Calculated properties

| Compound | Symmetry | System | Theory | Remark | Result | expt. |
|---|---|---|---|---|---|---|
| HgPb3SeTe3 | Amm2 | - | PET-MAD-S 1.6 (machine-learned potential) | - | lowest zone-centre optic mode frequency (negative when imaginary) 24.51 1/cm | - |
| HfMoSe3Te | P3m1 | - | vdW-DF-cx | - | average volume per atom 23.2 Å³ per atom | - |
| Cu4W | I4/m | - | DFT (PBEsol) | - | lowest zone-centre optic mode frequency (negative when imaginary) 135.3 1/cm; basal-plane resistivity due to electron-phonon scattering at 300 K 36.81 μΩ-cm; phonon resistivity ρ_ph parallel to c at T = 300 K 35.60 μΩ-cm; electron-phonon coupling parameter 0.322; electron mean free path λ (300 K) 3.871 nm | - |
| BaCdSr2 | P4mm | - | DFT (PBEsol) | - | lowest zone-centre optic mode frequency (negative when imaginary) 52.05 1/cm | - |
| AuCaRbS2 | Cmme | - | r2SCAN meta-GGA | without LO-TO splitting | highest-frequency Γ mode without LO–TO splitting 348 1/cm | - |
| Al3PSb2 | Imm2 | (001)-plane biaxial strain: +1.5% | PBEsol+D3 | - | strain energy per atom 3.216 meV/atom; mean in-plane stress σ_∥ (positive = tensile) 1.299 GPa | - |
| A-lanthanum sesquioxide | - | - | HSE06+BSE | doubtful | E_b^exc of the direct-exciton ground state 0.491 eV; 589 nm refractive index with excitonic contributions included 2.201 | refractive index = 2.03 (at 589 nm) |
| Br3K2Na | Immm | - | DFT (PBEsol) | - | mean clamped-ion dielectric constant 2.719; direction-averaged n(0) 1.649 | - |
| MgSe5Zn4 | R3m | - | HSE06 hybrid DFT | doubtful: it includes the strain energy of another functional's geometry | E_form -0.97 eV atom⁻¹ | - |
| Nb2O5 (diniobium pentoxide) | C2/m | +0.8% uniaxial deformation along [100] | SOGGA11 | doubtful: it relaxed to a cell whose proportions differ from the given one's by over 8% | calculated E_g 2.86 eV | unstrained Nb2O5 (phase not stated): band gap = 3.48 eV |
| BaSe3 | P-421m | - | r2SCAN meta-GGA | - | length of lattice vector a 7.356 Å; unit-cell parameter c 4.283 Å; density 5.363 g/cm³; mean nearest-neighbour distance 2.630 Å; distance from selenium to the closest atom in its first coordination shell 2.381 Å; maximum first-shell bond length around selenium 2.381 Å | a = 7.28, c = 4.25 Å (diffraction), density = 5.52 g/cm³ (BaS3 type, X-ray powder diffraction) |
| Ge4MgSSe4 | R3m | - | HSE06 hybrid DFT | - | CBM effective mass 0.28 m0 | - |
| TaNi2Al3 | P4/mmm | - | vdW-DF | - | DOS within ~0.2 eV of E_F 0.409 states/eV per atom | - |
| BaSrGa4 | P6/mmm | - | PET-OMat-S (machine-learned potential) | - | average volume per atom 27.9 Å³ per atom | - |
| As2SiSr | I-42d | - | DFT (PBEsol) | - | Debye temperature from elastic constants 242.4 K | - |
| AgZnPO4 | I-4 | - | PBEsol+U | - | VRH shear modulus G 18.38 GPa; E_Hill 51.25 GPa; elastic constant C11 106.8 GPa; elastic constant C12 64.19 GPa; elastic constant C13 73.70 GPa | - |
| HfN2Sr | P4/nmm | in the BaHfN2 lattice | r2SCAN meta-GGA | - | mean nearest-neighbour distance 2.209 Å; mean distance d_avg of the 5 nearest atoms from the Sr site 2.870 Å | - |
| antiperovskite Cr3GaN | - | - | r2SCAN meta-GGA | - | bulk modulus B_0 261 GPa | - |
| Cu2HgGeS2Se2 | C2 | - | HSE06 hybrid DFT | - | CBM effective mass 0.11 m0 | - |
| BP | P63/mmc | - | WC | - | average volume per atom 10.3 Å³ per atom | BP (F-43m): volume = 11.77 Å³/atom (diffraction) |
| SrMgCuSi2 | I-4m2 | - | r2SCAN+D3(BJ)-ATM | - | average volume per atom 19.3 Å³ per atom | - |
| CdMgTe4Zn2 | P-42m | - | PET-MAD-S 1.6+D3(BJ) (machine-learned potential) | - | lowest zone-centre optic mode frequency (negative when imaginary) 47.33 1/cm; average κ_L at 300 K 7.934 W/mK; phonon thermal conductivity κ_ph in the plane normal to c at 300 K 8.213 W/mK; lattice thermal conductivity parallel to c (300 K) 7.378 W/mK; orientation-averaged phonon thermal conductivity at 300 K for isotopically pure material 8.181 W/mK | - |
| AgLaMgP2 | P3m1 | - | MVS | - | CBM effective mass 0.58 m0 | - |
| CHf4N2 | I-4m2 | - | DFT (PBEsol) | - | average volume per atom 13.3 Å³ per atom | - |